cubic CoNi₃Se₄ (#215) / r2SCAN / bulk modulus B0: 52 GPa
monoclinic AgC₅N₆H₃ (#14) / r2SCAN / atomic volume: 10.8 Å³ per atom; vs lab value: volume = 10.72 Å³/atom (273 K, diffraction)
monoclinic Cr₂Ir₂CoNi (#6) / MS2 / density of states N(E) averaged over approximately EF ± 0.2 eV: 0.914 states/eV per atom
monoclinic CuSnO₂ (#12) / r²SCAN+D3(BJ) / max. atomic spin moment ms: 0.621 μB
monoclinic C₈H₁₂ (#15), at a pressure of 4 GPa / PET-MAD-S 1.6+D3(BJ) (machine-learned potential) (remark: without LO-TO splitting) / highest Γ-point phonon frequency: 3260 1/cm
anatase (titanium(IV) oxide), +2.25% [001]/[110] shear strain / HSE06 / electron band mass: 0.61 mₑ; vs lab value: unstrained TiO2 (anatase, I41/amd): electron mass = 1 m_e (approximate)
hexagonal gallium(III) phosphate (#180) / PBEsol / calculated energy gap: 4.43 eV; vs lab value: GaPO4 (P3121): band gap = 7.1 eV
monoclinic ZrTiMoO₆ (#8) / LDA / max. atomic spin moment ms: 1.347 μB
monoclinic C₆H₃F₃ (#15), at a pressure of 1.5 GPa / HSE06+D3(BJ) / lowest zone-centre optic mode frequency (negative when imaginary): 39.76 1/cm
tetragonal Mg₂CuAlSe₄ (#121) / r2SCAN / bulk modulus B0: 59 GPa
cubic LuVF₆ (#225) / r2SCAN / unit cell dimension a: 8.138 Å / density: 4.189 g/cm^3 / mean distance to the closest neighbouring atom: 1.960 Å
Mg7SnO8 (R-3m) / PBEsol / atomic volume: 10.0 Å³ per atom
KNdO2 (R-3m), +1.5% biaxial strain in the (10-10) plane / PBEsol+SOC / magnetization M: 0.74 μB/atom
rocksalt calcia (#225) / PBEsol / modulus of rigidity (Hill average): 80.29 GPa / Hill-averaged Young's modulus: 195.7 GPa / second-order elastic constant C11: 229.3 GPa / second-order elastic constant C12: 59.26 GPa / second-order elastic constant C44: 77.27 GPa; vs lab value: shear modulus = 76.1 GPa (lime, polycrystal, 298 K, 98% dense, ultrasonic interferometry), Young's modulus = 200 GPa (ceramic), C11 = 226.2 GPa (298 K, quoted from Dragoo and Spain), C12 = 60 GPa (lime, single crystal, 298 K), C44 = 83 GPa
rhombohedral Pb₃SnMgTe₅ (#160), uniaxial strain ∥ [112̄0]: -1% / r2SCAN / unit cell dimension a: 4.513 Å / c lattice constant: 55.75 Å / density: 7.150 g/cm^3 / mean distance to the closest neighbouring atom: 3.156 Å / minimum first-shell coordination distance d_min of Mg: 3.012 Å / d_max from Mg to its first coordination shell: 3.103 Å
triclinic C₁₂H₁₀Cl₂HgN₂O₄ (#2) / r2SCAN (remark: doubtful) / harmonic mean of the directional hole effective masses: 2.055 mₑ